First-principles data

1. Sc₄SeTe₃ [Cmmm], (010) face: r2SCAN surface energy σ 0.39 J m⁻²
2. AgCuO₂ [C2/m], neutral missing oxygen atom (v_O), O-rich: r2SCAN formation energy E_f 1.79 eV
3. Ag₃O₆TaZn₂ [C2/m]: r2SCAN density 7.78 g cm⁻³, decomposition energy (negative if stable) 8 meV per atom, cohesion energy 4.55 eV/atom
4. C₂Ta₃ [R-3c]: r2SCAN minimum directional plasma frequency 3.33 eV, largest principal value of the plasma frequency tensor 4.90 eV, ωp (E ∥ a) 3.33 eV, plasma frequency for light polarized along b 3.33 eV, unscreened plasma frequency along c 4.90 eV, rms group velocity of electrons at the Fermi energy 3.82 10⁵ m/s
5. CuNaO₁₂U₂V₂ [P2₁]: r2SCANh cell volume per atom 16.8 A^3/atom
6. ThAl2 [I41/amd]: r2SCAN cell volume per atom 23.6 A^3/atom; vs measured: ThAl2 (P6/mmm): volume = 23.13 Å³/atom (diffraction)
7. Ru₃W [P6₃/mmc], (10-10) face: r2SCAN surface energy σ 2.73 J m⁻²
8. Cd6ZnSb2Te4 [C2], (111) surface: r2SCAN+rVV10 (remark: may be polar) surface energy σ 0.46 J m⁻²
9. As₂₃B₂₄Sb [P31m]: HSE06 theoretical band-gap energy (incl. SOC) 1.64 eV
10. LaPd₄S₈Th [I-4]: r2SCAN+rVV10 cell volume per atom 20.2 A^3/atom
11. In₂P₃S₆Zr₆ [C2/m]: r2SCAN cell volume per atom 22.5 A^3/atom
12. Al₄F₂₄InK₄Na₄Tl₃ [P-43m]: r2SCAN+rVV10 net spin moment 0.00 Bohr magnetons per atom
13. BaCaSi [P4/nmm]: optB86b-vdW formation energy -0.50 eV/atom
14. Cs₅Ge₃ [P1], (001) face: r2SCAN surface energy σ 0.09 J m⁻²
15. SrAu2O4 [I41/a]: HSE06 theoretical direct band gap 3.27 eV
16. BiGaHf2Ti4O16 [P-1]: G0W0 with spin-orbit coupling theoretical energy band gap 3.73 eV
17. Na7Fe9O18 [P-1]: r2SCAN+U+rVV10 formation energy -1.68 eV/atom
18. In₃Mg₂₀Nd₆ [R-3m]: r2SCAN formation energy -0.20 eV/atom
19. As₃BiSc₄ [Pm-3m]: r2SCAN+rVV10 density 5.79 g cm⁻³, decomposition energy (negative if stable) 88 meV per atom, cohesion energy 4.91 eV/atom, electronic density of states at the Fermi level N(EF) 0.12 per eV per atom
20. BSZr₂ [P6₃/mmc], (0001) face: r2SCAN surface energy σ 1.62 J m⁻²
21. Ge₄Se₃Te [R3m]: r2SCAN+rVV10 shear modulus G 23 GPa, Young's modulus E 58 GPa
22. S₂Sb₂Se [Pnma]: HSE06 theoretical energy band gap 0.72 eV; vs measured: S2Sb2Se (alloy, Pnma): band gap = 1.42 eV (film, optical transmission)
23. Mn₃N [I4/mmm], (001) face: r2SCAN (remark: on the first side of (001), O next to Mn, H to N) H₂O dissociated-state energy with the fragments next to each other (r2SCAN meta-GGA) -0.18 eV
24. TiIr5Ga2 [I4/mmm]: r2SCAN formation energy -0.58 eV/atom
25. SiTaTe₄V₃ [Ama2]: PBEsol bulk modulus B 20 GPa
26. CrO₈SiW [C222₁]: HSE06 theoretical energy band gap 2.61 eV
27. ZnAl2GeP4 [I-4]: r2SCAN net spin moment 0.00 Bohr magnetons per atom
28. B₂C₄Ta₅ [P6₃/mmc]: r2SCAN shear modulus G 215 GPa, Young's modulus E 532 GPa
29. B₈Br₂IIr₆Pt₂ [P-1], (001) face: RPBE (remark: on (001), next to B and I) dissociative adsorption barrier of gas-phase H₂ (RPBE) 0.64 eV, H₂ dissociation TS energy (RPBE) 0.64 eV
30. I₁₂NaOsSc₆ [R-3]: r2SCAN formation energy -1.29 eV/atom
31. Mo₅Re [P2₁/m]: r2SCAN cell volume per atom 15.5 A^3/atom
32. 1T-zirconium disulphide: r2SCAN+rVV10 cell volume per atom 22.9 A^3/atom